Computed values

In2Ga4As5Sb (P3m1) / DFT-PBE / theoretical band-gap energy: 0.00 eV
BiSbSeTe2, sheet / DFT-PBE / theoretical band-gap energy: 0.75 eV
W2MoCrN4 (P-3m1), -3% uniaxial strain along [0001], other dimensions held / vdW-DF-cx (remark: doubtful) / theoretical band-gap energy: 0.00 eV
CsTiBr3 (P63/mmc) / DFT-PBE / theoretical band-gap energy: 0.00 eV
SiGe (P3m1), +2% uniaxial strain along [0001], other dimensions held / GW (G₀W₀@PBE) / theoretical band-gap energy: 0.80 eV; vs measured: Si0.5Ge0.5 (alloy, amorphous): optical gap 1.43 eV (film, hydrogenated a-Si,Ge:H, about 50 at.% Ge, magnetron sputtered, Tauc plot)
CoNiO2 (R-3m) / DFT-PBE / theoretical band-gap energy: 0.00 eV
RuNiAl2 (P21) / DFT-PBE / theoretical band-gap energy: 0.00 eV
PbHf2SiO8 (Imm2) / HSE06@PBE / theoretical band-gap energy: 2.72 eV
Mg2Cd4Se3Te3 (P3m1) / DFT (LDA) / theoretical band-gap energy: 0.58 eV
ScFe6Sn6 (P6/mmm) / DFT-PBE / theoretical band-gap energy: 0.00 eV
Pb2Pd3Ge (R-3m) / DFT-PBEsol / theoretical band-gap energy: 0.00 eV
Na6SbBi (P-6m2) / revPBE (remark: doubtful: the gap is so narrow that the bands may be crossed or inverted) / theoretical band-gap energy: 0.03 eV
Ga3AlN4 (Amm2) / GW (G₀W₀@PBE) / theoretical band-gap energy: 3.37 eV; vs measured: Al0.25Ga0.75N (alloy, amorphous): optical gap 4.1 eV (film, from transmission cutoff near 300 nm, UV-visible transmission)
cubic Laves phase LuAl2, on the lattice of ScAl2 / WC / theoretical band-gap energy: 0.00 eV; vs measured: unstrained LuAl2 (Fd-3m): band gap 0 eV (a metal, no gap)
rutile GeO2 (P42/mnm), +2% biaxial strain in the (001) plane / HSE06@PBE / theoretical band-gap energy: 3.12 eV; vs measured: unstrained GeO2 (rutile, P42/mnm): band gap 4.68 eV
CrFeNi2 (Pmmm), +1.6% biaxial strain in the (001) plane, other dimensions held / DFT-PBE / theoretical band-gap energy: 0.00 eV